DFT (PBEsol) run on tetragonal LiLaW2O8 (I-4, #82) finished: lattice constant a = 5.294 Å, lattice constant c = 11.26 Å, density = 6.748 g/cm³, mean distance to the nearest neighbour = 1.905 Å
GW (G0W0@PBE) run on rhombohedral CsKCl2 (R-3m, #166), (0001) plane strained biaxially by -0.5% finished: computed smallest direct gap = 7.686 eV
DFT (PBE) run on In2Ga5AlN8 (P3m1) finished: lattice constant a = 3.291 Å, lattice constant c = 21.58 Å, density = 5.884 g/cm³, mean distance to the nearest neighbour = 1.976 Å, shortest distance from Al to its first shell of neighbours = 1.880 Å, longest distance from Al to its first shell of neighbours = 1.980 Å
DFT (PBE) run on In4AlN3As2 (R3m) finished: volume = 19.5 Å³ per atom
DFT (r2SCAN) run on monoclinic W2NbCN2 (Cm, #8), Cm site ordering, fraction of unlike pairs = 56% finished: volume = 11.2 Å³ per atom
MACE-MPA-0+D3(BJ) (machine-learned potential) run on O3-NaRhO2 (R-3m, #166), (0001) plane strained biaxially by -3% finished: volume = 10.6 Å³ per atom; vs experimental value: unstrained NaRhO2 (R-3m): volume 10.75 Å³/atom (diffraction)
DFT (PBEsol) run on monoclinic MgZnO2 (Cm, #8), at p = 12 GPa finished: longest distance from Zn to its first shell of neighbours = 1.955 Å, change in volume = -7.687 %
DFT (PBEsol) run on orthorhombic AsNbO4 (Pna2_1, #33), uniaxially strained by +2.4% along [001] finished: hole mass (harmonic mean over directions) = 4.488 m_e, energy relative to the unstrained cell = 3.304 meV/atom, uniaxial stress, positive in tension = 3.456 GPa